A sheet of tantalum molybdenum sulfide TaMo3S8 (at the lattice parameters of TaMo3Se8) was studied in DFT-PBEsol, where its work function Φ equals 5.9 eV.
the lead titanium tin oxide Pb3Ti2SnO9 (Pm) was studied in WC (remark: doubtful: it includes the strain energy of another functional's geometry), where its heat of formation equals -2.1 eV/atom.
SbGa2AlN4 (Pm) was studied in DFT (LDA) (remark: doubtful: it includes the strain energy of another functional's geometry), where its heat of formation equals -0.5 eV/atom.
In experiments on Ga2S3 (Cc), the highest zone-centre phonon is 407 cm⁻¹ (powder, Raman scattering). monoclinic gallium(III) sulfide was studied in PET-OMat-S (machine-learned potential) (remark: without LO-TO splitting), where its highest-frequency Γ mode without LO–TO splitting equals 388 cm-1.
CuAg2TeS3I (Cm) was studied in DFT-PBEsol (remark: doubtful), where its harmonic mean of the directional hole effective masses equals 0.880 m₀.
ordered WSe1.5S0.5 (Cm) was studied in r2SCAN+D3(BJ), where its a-axis lattice constant equals 11.32 angstrom, its b lattice parameter equals 6.532 angstrom, its lattice parameter c equals 7.489 angstrom, its ρ equals 8.810 g/cc, its mean NN distance equals 2.466 angstrom and its conventional unit-cell parameter β equals 119.9 °.
Experiment gives Ga0.25Al0.75As (alloy, F-43m) a band gap of 2.0 eV (300 K, indirect, Schottky barrier photoresponse). Within DFT-HSE06, GaAl3As4 (Cm) (Cm order with 46% unlike pairs) is found to have a calculated electronic band gap of 2.1 eV.
GaAl4As5 (Imm2) was studied in GFN1-xTB (tight binding) (remark: without LO-TO splitting), where its highest-frequency Γ mode without LO–TO splitting equals 352 cm-1.
Within PET-MAD-S 1.6 (machine-learned potential), Si3C2 (Imm2) (P = 5 GPa) is found to have an average volume per atom of 11 Å³ per atom.
Within MACE-MPA-0 (machine-learned potential), the hafnium vanadium oxide HfVO4 (P21/c) (-1.6% uniaxial deformation along [010]) is found to have an average volume per atom of 11 Å³ per atom.
As measured, unstrained AgCl (Fm-3m) has a volume of 21.33 Å³/atom (diffraction). rock-salt AgCl (Fm-3m) (-1.5% uniaxial strain along [001]) was studied in PET-MAD-S 1.6 (machine-learned potential), where its average volume per atom equals 21 Å³ per atom.
NbTi3O8 (Pmm2) was studied in MACE-MPA-0 (machine-learned potential), where its average volume per atom equals 18 Å³ per atom.
the W-Mo compound W4Mo3 (Fmm2) ((001) biaxial strain, ε = -0.5%) was studied in PET-OMAD-S (machine-learned potential), where its elastic strain energy equals 1.044 meV per atom and its mean biaxial stress (tension positive) equals -2.173 GPa.
1T-SnSSe was studied in DFT (LDA), where its average volume per atom equals 23 Å³ per atom.
the tantalum germanide TaGe (F-43m) was studied in CHGNet 0.3.0 (machine-learned potential), where its average volume per atom equals 26 Å³ per atom.
the titanium tungsten carbide TiWC (P3m1) (P = 10 GPa) was studied in DFT-PBEsol, where its dilatation ΔV/V equals -3.538 %.
ordered LiCl0.5I0.5 (R-3m) ((10-10) biaxial strain, ε = -2.4%) was studied in DFT (LDA), where its frequency of the lowest Γ-point optical mode (negative values denote imaginary frequencies) equals 75.56 cm-1 and its average ε_∞ equals 4.006.
Within PBE+D3(BJ), the iron niobium telluride FeNbTe3 (P21/m) (without spin polarization) is found to have an a-axis lattice constant of 7.182 angstrom, a b lattice parameter of 3.487 angstrom, a lattice parameter c of 9.870 angstrom, a ρ of 7.543 g/cc and a mean NN distance of 2.602 angstrom.
Within DFT-PBE, TiBrCl (Fddd) is found to have a highest spin magnetic moment among all atomic sites of 1.635 μB and an energy relative to the ordered P4/nmm structure of -3.075 meV per atom.
ordered Mg0.25Cd0.5Zn0.25Te (Pm) was studied in PBE0@PBE, where its calculated electronic band gap equals 2.5 eV.
MoSSe (P-6m2) (+3% uniaxial deformation along [11-20]) was studied in DFT (LDA), where its electron band mass equals 0.60 m₀.
Within revPBE, chromium nitride (I4/mmm) (+2% uniaxial deformation along [001]) is found to have a magnetic moment per atom of 0.0 μB per atom.
Ga3AlP2Sb2 (P3m1) was studied in DFT-PBEsol, where its average volume per atom equals 24 Å³ per atom.
Within DFT (LDA), the lithium indium iron oxide Li2InFeO4 (I-4m2) (shear strain of +2.4% between the [100] and [001] directions) is found to have a mean NN distance of 1.998 angstrom, a minimum distance from Li to its nearest neighbors of 2.043 angstrom and a largest Li–ligand distance in the first coordination shell of 2.246 angstrom.
the indium gallium aluminum phosphide InGaAlP3 (P3m1) was studied in PET-MAD-S 1.6 (machine-learned potential), where its frequency of the lowest Γ-point optical mode (negative values denote imaginary frequencies) equals 40.11 cm-1.
Within PET-MAD-S 1.6 (machine-learned potential), ordered In0.75Al0.25P0.25As0.75 (P3m1) is found to have an average volume per atom of 26 Å³ per atom.
Within DFT-r2SCAN, calcite-type zinc carbonate ((0001) biaxial strain, ε = +1.6%) is found to have an electron band mass of 0.66 m₀.
Within DFT-PBE, ordered Hf0.5Ti0.5SnS4 (C2/m) is found to have an average volume per atom of 23 Å³ per atom.
Within PET-MAD-S 1.6 (machine-learned potential), the tantalum molybdenum nitride Ta5MoN6 (P-6m2) ((0001) biaxial strain, ε = -1.2%) is found to have an average volume per atom of 10 Å³ per atom.
Experimentally, NbN (Fm-3m) has a volume of 10.47 Å³/atom (diffraction). cubic niobium nitride was studied in DFT-PBE, where its average volume per atom equals 11 Å³ per atom.
Within DFT-PBE, Si2GeC (P-4m2) (+0.8% uniaxial deformation along [110]) is found to have an average volume per atom of 15 Å³ per atom.
Within DFT-PBE, ordered Mo0.5W0.5 (Pm-3m) (at the lattice parameters of NbW) is found to have a VRH Poisson's ratio of 0.282, a longitudinal wave velocity of the polycrystalline aggregate of 5.152 km/s, a polycrystalline transverse sound velocity of 2.840 km/s and a Debye temperature from elastic constants of 366.5 K.